Calculated properties

At the PET-OMat-S (machine-learned potential) level, CuAgAl2S3Te [Pm] shows a volume of 22.7 Å³ per atom.
In experiments on Sb2Se2Te (R3m), the volume is 28.79 Å³/atom (diffraction). At the rVV10 level, rhombohedral Sb2Se2Te [R-3m] shows a volume of 30.0 Å³ per atom.
According to HSE06, tetragonal AlCu4Y5 [P4/mmm] has a volume of 21.8 Å³ per atom.
At the r²SCAN level, orthorhombic CdPb2SnTe4 [Cmmm] shows a volume of 32.7 Å³ per atom.
At the PBEsol level, tetragonal Ag2MgO4Si [I-4] shows a volume of 12.8 Å³ per atom.
Measurements on C10H18Br2N4S2Sn (P-1) find a volume of 11.75 Å³/atom (293 K, diffraction). According to rVV10, triclinic C10H18Br2N4S2Sn [P-1] has a volume of 11.3 Å³ per atom.
At the SOGGA level, cubic Mo4TaTi [F-43m] shows a volume of 16.5 Å³ per atom.
At the PET-OMat-S (machine-learned potential) level, orthorhombic InLuSr2Te4 [Imma] (C2/m order with 62% unlike pairs) shows a volume of 34.8 Å³ per atom.
According to PBEsol, hexagonal AlHfPd2 [P63/mmc] has a volume of 16.5 Å³ per atom.
At the r²SCAN level, orthorhombic Nb2Ni5Ta2 [Immm] shows a volume of 13.7 Å³ per atom.
At the PET-OMat-S (machine-learned potential) level, monoclinic neptunium disilicide (NpSi2) [C2/c] (+1% biaxial strain in the (010) plane) shows a volume of 18.4 Å³ per atom.
According to r2SCAN+D3(BJ), monoclinic Nb2PdSe6 [C2/m] (+1.5% biaxial strain in the (100) plane) has a volume of 22.2 Å³ per atom.
According to r²SCAN, rhombohedral As2Ga5N2P [R3m] (-0.8% biaxial strain in the (0001) plane) has a volume of 17.3 Å³ per atom.
According to PET-OMat-S+D3(BJ) (machine-learned potential), monoclinic carbon tetraiodide (CI4) [C2/c] (at 8 GPa) has a volume of 25.8 Å³ per atom.
According to PBEsol, rhombohedral AsAuCs5P [R-3m] (R-3m order with 100% unlike pairs) has a volume of 37.4 Å³ per atom.
At the LDA level, tetragonal AgSr5 [P4/mmm] shows a volume of 39.0 Å³ per atom.